Formula; Symmetry; Case; experiment; Theory; Result
In2CuPd3Mn2; R3m; -; -; r2SCAN; "shear elastic modulus 41 GPa; Young's modulus (Y) 110 GPa"
lanthanum tetraboride; P4/mbm; -; density = 5.44 g/cm³ (UB4 type, X-ray density); r2SCAN; "density 5.39 g/cm^3; formation energy with respect to competing phases -28 meV/atom; energy of cohesion 6.36 eV per atom; DOS at the Fermi level 0.11 per eV per atom"
BaBe2P2; I4/mmm; -; -; AFQMC on the volume (with the RPA's size correction); "bulk modulus K calculated with AFQMC 76.6 GPa; V0 (AFQMC) 17.86 Å3/atom; AFQMC volume correction -1.3 %"
scheelite-type barium molybdate(VI); I4_1/a; -; -; a fit to the RPA's screening (on r2SCAN's bands); range-separation parameter μ 1.36 Å⁻¹
KAs; P212121; -; volume = 34.11 Å³/atom (diffraction); r2SCAN; volume 31.4 Å3/atom
MoVF6; C2/m; -; -; HSE06; calculated minimum direct band gap 2.41 eV
Sn6NiTm2; Cmmm; (131) slab, spin-unpolarized; -; r2SCAN+rVV10; vacuum work function 4.16 eV
wurtzite ZnS; P63mc; -; ZnS (zincblende, F-43m): electronic permittivity = 5; r2SCAN; high-frequency dielectric constant ε∞ (r2SCAN) 5.38
Mn10Li9O20; P-1; -; -; r2SCAN+U; volume 9.5 Å3/atom
Cu3SiO4; I-42m; -; -; r2SCAN+U; "largest local moment 0.55 Bohr magnetons; magnetisation μ0M 0.00 T; min(E_non-FM) − EFM -4 meV per magnetic atom"
CaCuSF; P4/nmm; -; -; AFQMC on the volume (with the RPA's size correction); "bulk modulus K calculated with AFQMC 82.2 GPa; V0 (AFQMC) 15.11 Å3/atom; AFQMC volume correction 2.2 %"
LiKTe; P4/nmm; -; -; r2SCAN; r²SCAN fraction of the positive part of CTE(300 K) compensated by modes with γi < 0 0.00 %